Simulation summary

Calculations on In2CuDyTe3 (space group #160) with HSE06 (remark: 4f levels left out) yield a computed band-gap energy of 0.00 eV. Calculations on NbInF6 (space group #148) with r²SCAN+rVV10 yield a computed band-gap energy of 2.88 eV. Calculations on NaPbF3 (space group R3c) with HSE06 yield a computed band-gap energy of 5.73 eV. When NaAu(IO3)4 (P1) is measured, the band gap is 2.6 eV. With DD-r²SCANH with spin-orbit coupling, we obtain for NaAu(IO3)4 (space group P1) a computed band-gap energy of 4.50 eV.